First-principles data

Li2AgF3 (space group #164); PET-OMAD-S (machine-learned potential); atomic volume: 9.9 A^3/atom
Na2LaBiSe4 (space group #10); DFT-HSE06; calculated energy band gap: 2.17 eV
Zr2RuCo (space group R-3m); DFT-HSE06 (remark: not the ground state); density of states N(E) averaged over approximately EF ± 0.4 eV: 0.438 states/eV per atom; largest atomic spin magnetic moment: 1.854 μB
URuIn5 (space group #123); MACE-MPA-0 (machine-learned potential) (remark: not the ground state); second-order elastic constant C44: 56.91 GPa; Poisson's ratio νH in the Hill approximation: 0.269; polycrystalline longitudinal sound velocity: 3.966 km/s; vt (polycrystal): 2.230 km/s; θD from the mean sound velocity: 258.6 K
Pb2FeTaO6 (lead iron tantalate) (space group #123); DFT-PBEsol (remark: not the ground state; doubtful); enthalpy of formation: -1.84 eV atom⁻¹
ordered KTe0.75Se0.25 (space group #6); DFT-PBEsol; enthalpy of formation: -0.82 eV atom⁻¹
PuRu (space group Pm-3m), +0.8% uniaxial strain along [110]; PBEsol+SOC (remark: doubtful); calculated energy band gap: 0.00 eV
ScMn2Ga5 (space group #139), no spin; rev-vdW-DF2 (remark: doubtful: it includes the strain energy of another functional's geometry); energy relative to the FM-initialized state: 453.4 meV per Mn atom
Nb2MnIr3 (space group #65), spins parallel; DFT (LDA); calculated energy band gap: 0.00 eV
ZnPb3O4 (space group #38); DFT (LDA); calculated energy band gap: 0.49 eV
Li2SiSe3 (space group #9); AK13 (remark: doubtful); orientationally averaged effective hole mass (harmonic average): 2.143 m_e
HfZrV6Ge4 (space group Amm2), on the lattice of HfZrTi6Ge4; DFT-r2SCAN; density of states N(E) averaged over approximately EF ± 0.4 eV: 0.576 states/eV per atom
ordered Mg0.5Cd0.5CoTe2 (space group #119); MACE-MPA-0 (machine-learned potential); lowest q = 0 optical phonon frequency ν_opt (minus sign if imaginary): -32.56 1/cm
C17H22B10 (space group #2); PBE0; calculated Eg (direct): 3.557 eV
TiWCSi (space group #160), +2.4% biaxial strain in the (0001) plane; MGGAC; density of states N(E) averaged over approximately EF ± 0.2 eV: 0.549 states/eV per atom; mean magnitude of the group velocity on the Fermi surface: 3.560 10⁵ m/s
X2-YSO (space group #15), +2% biaxial strain in the (001) plane, other dimensions held; DFT-r2SCAN; CBM effective mass: 0.57 m_e
Co8Cu (space group #139); DFT-HSE06 (remark: doubtful: it relaxed to a cell whose proportions differ from the given one's by over 8%); density of states N(E) averaged over approximately EF ± 0.2 eV: 0.279 states/eV per atom; spin polarization ratio near the Fermi energy: -23.98 %; largest atomic spin magnetic moment: 2.232 μB
rhombohedral boron nitride; r²SCAN+rVV10; atomic volume: 8.8 A^3/atom [expt.: BN (F-43m): volume = 5.91 Å³/atom (diffraction)]
C22H15I2O6P (space group #1); PBEsol+D3(BJ) (remark: doubtful: it includes the strain energy of another functional's geometry); enthalpy of formation: -0.20 eV atom⁻¹
InSiTe3 (space group #162), +0.5% biaxial strain in the (0001) plane; HSE06+D3; calculated Eg (direct): 1.320 eV; strain energy: 0.468 meV/atom; average in-plane stress (tensile positive): 0.480 GPa
Ag12AuIn3 (space group P4/mmm); DFT-PBEsol; density of states N(E) averaged over approximately EF ± 0.4 eV: 0.301 states/eV per atom
CuC4N6 (space group #136), on the lattice of MnC4N6; DFT-r2SCAN; second-order elastic constant C44: 10.31 GPa; largest atomic spin magnetic moment: 0.710 μB; Poisson's ratio νH in the Hill approximation: 0.241 [expt.: unstrained CuC4N6 (Pnnm): ordered moment = 1.05 μB (powder, for Cu)]
Pb2Ga2O5 (space group Immm); GW (G0W0@HSE06); calculated Eg (direct): 3.926 eV
Ca2MnO3 (space group #71); OFR2; largest atomic spin magnetic moment: 4.421 μB